crystal & space group & case & method & remark & result & experiment \\
\hline
Zr-Cd-Ga compound ZrCdGa$_2$ & P4/mmm, #123 & at 1.5 GPa & HSE06 hybrid DFT & without LO-TO splitting & highest Γ-point phonon frequency 220 cm^-1 & - \\
Hf-Cr-Ag compound HfCrAg & P4/nmm, #129 & with the lattice vectors of HfNbAg & DFT (PBEsol) & - & density of states within about 0.2 eV of the Fermi energy 0.806 states/eV per atom & - \\
BaZnSnSi$_2$ (barium zinc tin silicide) & I$\bar{4}$m2, #119 & with the lattice vectors of BaZnAlSi$_2$ & DFT-LDA & - & computed bandgap 0.00 eV & - \\
CGe$_2$PbSi$_2$ & P3m1, #156 & +3% biaxial (11$\bar{2}$0) strain at constant perpendicular cell length & DFT (PBEsol) & without LO-TO splitting & highest Γ-point phonon frequency 681 cm^-1 & - \\
ZrAuGe (zirconium gold germanide) & P$\bar{6}$m2, #187 & - & HSE06 hybrid DFT & - & heat of formation -0.56 eV/atom & - \\
As$_2$BrCa$_4$H & R$\bar{3}$m, #166 & - & PET-OMAD-S (machine-learned potential) & - & C$_{44}$ 21.40 GPa; polycrystalline Poisson's ratio ν (Hill average) 0.273; polycrystalline longitudinal sound velocity 3.959 km s⁻¹; shear sound speed (polycrystalline) 2.214 km s⁻¹; elastic Debye temperature θ$_D$ 252.1 K & - \\
MnCo5Pt2 & I4/mmm & - & PBEsol+SOC & - & net magnetic moment μ 1.54 μB per atom & - \\
Ta-V-W-Mo compound Ta$_2$V$_2$WMo & P4mm, #99 & - & PET-OMat-S (machine-learned potential) & - & compression modulus 207 GPa & - \\
RaSnCl$_6$ (radium tin chloride) & R$\bar{3}$, #148 & - & PET-MAD-S 1.6 (machine-learned potential) & - & V/N 27.7 Å³/atom & - \\
In$_2$Al$_3$As$_5$ (indium aluminum arsenide) & R$\bar{3}$m, #166 & - & HSE06 hybrid DFT & - & computed bandgap 0.00 eV & - \\
Hf-Ag compound HfAg$_2$ & P6/mmm, #191 & - & N12 & - & lowest optical phonon frequency at Γ (imaginary shown as negative) 83.11 cm^-1 & - \\
AlAsGa$_3$Sb$_3$ & P3m1, #156 & -3% [11$\bar{2}$0] uniaxial strain & DFT (PBEsol) & - & lowest optical phonon frequency at Γ (imaginary shown as negative) 35.35 cm^-1 & - \\
Cs2HgClBr3 & Immm & - & mBEEF & - & computed bandgap 1.58 eV & - \\
SnTe (tin telluride) & Pnma, #62 & at 4 GPa & r²SCAN+rVV10 & - & V/N 28.7 Å³/atom & SnTe (Fm-3m) at ambient pressure: volume 31.45 Å³/atom (diffraction) \\
Sc2AgAl & P4/mmm & - & r2SCAN meta-GGA & without LO-TO splitting & highest Γ-point phonon frequency 281 cm^-1 & - \\
S$_3$Se$_3$Te$_2$W$_4$ & P1, #1 & - & DFT-LDA & doubtful: it includes the strain energy of another functional's geometry & alloy formation enthalpy from the Cm parent compounds W$_2$S$_3$Te and W$_2$Se$_3$Te 9.222 meV per atom & - \\
Ge$_2$MoSi$_2$Zr$_3$ & Pmm2, #25 & - & PET-OMAD-S (machine-learned potential) & - & V/N 17.4 Å³/atom & - \\
PtB (platinum boride) & Pnma, #62 & with the lattice vectors of NiB & HISS & - & density of states within about 0.2 eV of the Fermi energy 0.175 states/eV per atom & - \\
ZrGe$_2$ (zirconium germanide) & Fddd, #70 & - & DFT (PBEsol) & - & heat of formation -0.65 eV/atom & - \\
ScVO4 & Cmcm & - & DFT-LDA & - & heat of formation -3.20 eV/atom & - \\
Al$_3$AsInSb$_3$ & R3m, #160 & - & PET-OMAD-S (machine-learned potential) & - & V/N 28.8 Å³/atom & - \\
MoSe$_3$TeW & P3m1, #156 & - & HSE06+D3(BJ) & - & heat of formation -0.57 eV/atom & - \\
CaSnS$_2$ (calcium tin sulfide) & P4/mmm, #123 & (001) plane strained biaxially by -1.5% & HSE06 hybrid DFT & - & strain energy 5.554 meV per atom; avg. in-plane stress (+ = tension) -2.496 GPa & - \\
Al$_3$B$_2$P$_3$Sb$_2$ & R3m, #160 & - & PET-OMAD-S (machine-learned potential) & - & heat of formation -0.02 eV/atom & - \\
Ni-Cu-Sn compound Ni$_2$CuSn & P6$_3$/mmc, #194 & - & r2SCAN meta-GGA & - & mass per unit volume 9.000 g/cc; nearest-neighbor distance averaged over all atoms 2.429 Å; unit-cell edge length a 4.175 Å; unit-cell parameter c 7.325 Å; avg. NN distance at the Cu site (8 neighbors) 2.634 Å & - \\
Pt-Au compound PtAu & P4/nmm, #129 & - & r2SCAN meta-GGA & - & unit-cell edge length a 2.818 Å; unit-cell parameter c 8.235 Å; mass per unit volume 19.91 g/cc; nearest-neighbor distance averaged over all atoms 2.801 Å & - \\
Cd4Zn2Se2TeS3 & P1 & - & Stillinger-Weber (force field) & - & Hill shear modulus 33.84 GPa; Hill Young's modulus E$_H$ 85.93 GPa; maximum phonon frequency at Γ (simulation cell) 417.4 cm^-1; alloy formation enthalpy from the Cmc21 parent compounds Cd$_2$ZnSeTe$_2$ and Cd$_2$ZnSeS$_2$ 12.80 meV per atom; polycrystalline Poisson's ratio ν (Hill average) 0.270; polycrystalline longitudinal sound velocity 4.529 km s⁻¹ & - \\
Rh$_3$Sb & Pm$\bar{3}$m, #221 & (001) plane strained biaxially by +2.4% & PBEsol+SOC & - & density of states within about 0.2 eV of the Fermi energy 0.639 states/eV per atom; mean Fermi speed 3.085 10⁵ m/s; strain energy 16.71 meV per atom; avg. in-plane stress (+ = tension) 7.243 GPa & - \\
Mo$_2$S$_3$Te & Pm, #6 & - & r²SCAN+rVV10 & - & computed minimum direct band gap 1.481 eV & - \\
normal spinel Mg$_2$O$_4$Ti & - & - & DFT (PBEsol) & - & computed bandgap 4.50 eV & - \\
ScAuC$_2$ (scandium gold carbide) & Amm2, #38 & - & HSE06 hybrid DFT & without LO-TO splitting & highest Γ-point phonon frequency 1556 cm^-1 & - \\
Ca$_3$WO$_6$ (calcium tungsten oxide) & P2$_1$/c, #14 & (100) plane strained biaxially by -1.2% & r2SCAN meta-GGA & - & V/N 12.7 Å³/atom & unstrained Ca3WO6 (P21/c): volume 12.91 Å³/atom (diffraction) \\